DFT results

r²SCAN gives V6Cu2O15 (P-1) a mean atomic volume of 12 Å3/atom.
r²SCAN gives the HgMg2 (11-21) surface (P6222) a workfunction of 3.8 eV.
r2SCAN+rVV10 predicts that 3C-SiC (F-43m) has a total magnetic moment per atom of 0.0 μ_B/atom.
r²SCAN gives TiLiO2 (Fd-3m) a mean atomic volume of 9 Å3/atom.
r2SCAN+rVV10 gives 2H-vanadium ditelluride (P63/mmc) a mean atomic volume of 26 Å3/atom. In the lab, VTe2 (C2/m) shows a volume of 24.47 Å³/atom (diffraction).
r2SCANh gives CuBO2 (R-3m) a computed lowest direct bandgap of 2.98 eV, a ρ of 5.92 g/cm3 and an energy relative to the most stable decomposition products of 753 meV atom⁻¹.
Boltzmann equation in PET-MAD, on a structure that the potential relaxed and DFT didn't gives In7Tl6RbS14 (R-3) (temperature: 300) an average phonon linewidth as a percentage of frequency at 300 K from a BTE calculation with a machine learning potential (MLP) of 8.52 %.
r2SCAN+rVV10 predicts that LiBaMnBi3 (P4/nmm) has a largest site-resolved magnetic moment of 4.30 Bohr magnetons, a J_s of 0.00 T, an absolute spin polarisation at the Fermi level of 0.00 % and an energy gain of the FM state over the most stable alternative spin configuration of -242 meV per magnetic atom.
r2SCAN+rVV10 predicts that Bi2Ge3Te6 (R-3m) has a ΔH_f of -0.1 eV atom⁻¹. As measured, it has a formation enthalpy of -234 kJ/mol.
an independent-particle absorption spectrum (r2SCAN, shifted to HSE06's gap) predicts that Ge2SiH2SeCl2 (P21/c) has a computed absorption onset relative to the band gap of 0.00 eV, a Δn at 589 nm of 0.605 and a refractive index at a wavelength of 589 nm of 2.37.
r2SCAN's bands fitted to HSE06's (with spin-orbit coupling) predicts that Ir7SnCuBi4Se11 (R3) (temperature: 600, bands: hse06, carriers: electrons, doping: 19) has a band gap used in the calculation (HSE06 with spin-orbit coupling) of 0.88 eV.
r2SCAN+rVV10 predicts that IrSiS (P21/c) (temperature: 300) has a r2SCAN-BTE phonon thermal conductivity at 300 K, maximised over all directions of 36.94 W/m-K, an isotropic average of the lattice thermal conductivity tensor at 300 K without isotopic disorder (phonon Boltzmann equation, r2SCAN meta-GGA) of 34.06 W/m-K, a four-phonon (4ph) share of scattering among the phonons responsible for heat transport at 300 K from the Peierls–Boltzmann equation in r2SCAN of 2.0 %, a Λ_50 at 300 K (phonon BTE, r2SCAN) of 219.3 nm, a κ_L along a at 300 K (BTE, r2SCAN) of 30.23 W/m-K and a lattice thermal conductivity along the b axis at 300 K (BTE, r2SCAN) of 36.94 W/m-K.
r²SCAN gives LaSrO2 (I41/amd) a mean atomic volume of 17 Å3/atom.
HSE gives potassium fluoride (P63/mmc) a computed energy gap of 8.2 eV. Experimentally, KF (rocksalt, Fm-3m) has a band gap of 10.9 eV (80 K, direct, Γ15(3/2)-Γ1 interband threshold, optical absorption).
optB86b-vdW predicts that RuN2O2F4 (C2/m) has a largest site-resolved magnetic moment of 0.42 Bohr magnetons and a J_s of 0.00 T.
HSE gives HgCa2Se3 (P-3m1) a computed energy gap of 2.0 eV.